| Compound | Symmetry | System | expt. | Theory | Remark | Result |
|---|---|---|---|---|---|---|
| monoclinic CdZn2O3 (cadmium zinc oxide) | Cm, #8 | manganese atom occupying a zinc lattice site (site 4 of 4), 8.33% Mn | - | r2SCAN meta-GGA | - | lattice constant a 12.34 Å; lattice constant b 3.347 Å; lattice constant c 7.980 Å; mean distance from the doped site to its 4 nearest neighbours 2.023 Å; change in volume per atom 0.598 % |
| rhombohedral Al4C3 | - | (11-20) face, 6.7 Å film | - | r2SCAN+D3(BJ) | doubtful: it includes the strain energy of another functional's geometry | surface energy 2.24 J/m2 |
| Sn3S2Te2Se2 | - | atomically thin sheet | - | HSE06 hybrid DFT | doubtful | ionization energy 6.21 eV |
| hexagonal Mo2S3Se | P-6m2, #187 | niobium atom occupying a molybdenum lattice site (site 1 of 3), 1 in 12 | - | GGA-PBEsol | doubtful | net spin moment of the cell 0.000 μB; largest spin moment on one atom 0.000 μB |
| orthorhombic TiNbO4 (titanium niobium oxide) | Cmmm, #65 | - | - | GGA-PBE | - | volume 11.4 Å³/atom |
| trigonal Ge5Si7 | P3m1, #156 | aluminum atom occupying a germanium lattice site (site 5 of 5), 5% Al | - | GGA-PBEsol | - | lattice constant a 3.896 Å; lattice constant c 19.39 Å; mean distance from the doped site to its 4 nearest neighbours 2.434 Å; change in volume per atom 0.161 % |
| Bi3SbTe6 | - | neutral antisite antimony on the bismuth sublattice (site 1 of 3) in a sheet, 20-atom cell, from the pure elements | - | DFT-LDA | doubtful: it includes the strain energy of another functional's geometry | formation energy 0.26 eV |
| SnO (tin oxide) | - | atomically thin sheet | - | GGA-PBE | - | electron affinity 2.35 eV |
| monoclinic Al3PAsSb | Cm, #8 | (010) face, 4.1 Å film | - | GGA-PBEsol | - | mean distance to the nearest neighbour 2.378 Å; distance between the film's outermost nuclei 3.070 Å; shortest distance between two atoms 2.296 Å |
| Mn2Sb | P4/nmm | - | ordered moment 3.87 μB (for Mn, the larger of two Mn sites' moments, by neutron diffraction) | GGA-PBEsol | not the ground state | density of states within about 0.2 eV of the Fermi level 0.990 states/eV per atom; spin polarisation near the Fermi level 1.77 %; largest spin moment on one atom 2.714 μB |
| tetragonal La2MnFeSi2 (lanthanum manganese iron silicide) | P-4m2, #115 | neutral manganese-site vacancy, 24-atom cell, from the pure elements | - | GGA-PBE | - | formation energy 1.04 eV |
| spinel CdAl2O4 | Fd-3m | - | - | GGA-PBE | - | lattice constant a 8.476 Å; density 5.025 g/cm³; mean distance to the nearest neighbour 1.986 Å; mean distance from Cd to its 4 nearest neighbours 2.135 Å |
| β-Ge3N4 | P6_3/m, #176 | neutral nitrogen self-interstitial, 28-atom cell, Ge-rich | - | DFT-LDA | doubtful: it includes the strain energy of another functional's geometry | formation energy 4.93 eV |
| Ge2SSe | - | sheet | - | HSE06 hybrid DFT | - | ionization energy 4.92 eV |
| monoclinic Bi4Se5Te | C2/m, #12 | - | - | PBE+D3(BJ) | - | lattice constant a 19.27 Å; lattice constant b 4.185 Å; lattice constant c 7.245 Å; density 7.782 g/cm³; mean distance to the nearest neighbour 2.920 Å; β of the conventional cell 97.21 ° |
| W3MoSi8 | Cmmm | (010) surface, 7.9 Å film | - | GGA-PBE | - | density of states within about 0.2 eV of the Fermi level 0.558 states/eV per atom |
| Pb2CO3Br2 | P4/mbm | Cl substituting for Br (13-fold site), 1 in 8 | - | SCAN | doubtful: it includes the strain energy of another functional's geometry | substitution energy -0.28 eV |
| In2VPO8 | Amm2 | - | - | GGA-PBEsol | - | mean electronic relative permittivity 3.739; long-wavelength refractive index (mean over directions) 1.934 |
| triclinic TiBr3 (titanium bromide) | P-1, #2 | - | volume 27.89 Å³/atom (diffraction) | PBE+D3(BJ) | - | volume 26.5 Å³/atom |
| monoclinic BiSbSe3 | C2/m, #12 | - | - | PBE+D3(BJ) | - | volume 27.1 Å³/atom |
| trigonal GaAlB2N4 | P3m1, #156 | (11-20) face, 4.3 Å film | - | PBE0@PBE | - | calculated smallest direct gap 3.591 eV |
| marcasite-type RuAs2 | Pnnm | (010) surface, 15.4 Å film | - | GGA-PBE | - | ionization energy 4.95 eV |
| trigonal SnSi5C4Ge2 | P3m1, #156 | - | - | GFN1-xTB (tight binding) | - | density of states within about 0.4 eV of the Fermi level 0.151 states/eV per atom |
| cubic intermetallic LiMg2Ga | Fm-3m, #225 | (110) face, 6.9 Å film | - | PET-OMAD-S (machine-learned potential) | - | surface energy 0.65 J/m2 |